Calculated properties

When BiVO4 (Pbcn) is measured, the volume is 13.51 Å³/atom (diffraction). DFT-LDA predicts that tetragonal scheelite bismuth vanadate has a mean atomic volume of 12 Å³ per atom.
HSE gives Sb2GaN2As (P3m1) an E_form of 0.5 eV atom⁻¹.
PBEsol+DMFT predicts that pseudobrookite-type Ga2TiO5 has a long-time d-shell moment in the paramagnet (maximum over sites) of 0.009 μB and a largest instantaneous d-electron local moment of 1.163 μB.
HSE gives TiHfWC3 (Imm2) a D(E) averaged from about 0.2 eV below to about 0.2 eV above EF of 0.239 states/eV per atom.
r²SCAN predicts that Na4H4TeS3 (P1) has a hole conductivity effective mass (directional harmonic mean) of 1.112 m_e, a VRH shear modulus G of 10.27 GPa, a Hill Young's modulus EH of 26.63 GPa, a νH of 0.297 and a polycrystalline longitudinal sound velocity of 3.832 km/s.
GGA-PBEsol gives CuInAl2Ga2O8 (Imm2) a B0 of 179 GPa.
r2SCAN+D3(BJ)-ATM gives Sr2HfO4 (Pbam) (-3% biaxial strain in the (001) plane) a mean atomic volume of 14 Å³ per atom.
r²SCAN predicts that InGaAl4P2As4 (Cm) has a density ρ of 3.961 g cm⁻³, an average nearest-neighbor distance of 2.413 Å, a lattice constant a of 6.951 Å, a b-axis lattice constant of 12.03 Å, a lattice parameter c of 6.950 Å and a cell angle beta (conventional cell) of 109.3 degrees.
As measured, Hg2WO4 (phase not stated) has a formation enthalpy of -958 kJ/mol (298 K). DFT-LDA predicts that Hg2WO4 (C2/c) has an E_form of -1.6 eV atom⁻¹.
PET-OMat-S (machine-learned potential) predicts that CaIn2PbI6 (calcium indium lead iodide) (R3) has a VRH shear modulus G of 4.05 GPa, a Hill Young's modulus EH of 11.12 GPa, a c11 of 20.39 GPa, a c12 of 14.17 GPa, a c13 of 11.91 GPa and a c33 of 17.55 GPa.
rMS-RPBEl gives LiInSnTe3Se (P1) (remark: doubtful: it includes the strain energy of another functional's geometry) an E_form of -0.5 eV atom⁻¹.
GGA-PBEsol gives Sc6Se5S (P-62m) a mean atomic volume of 19 Å³ per atom.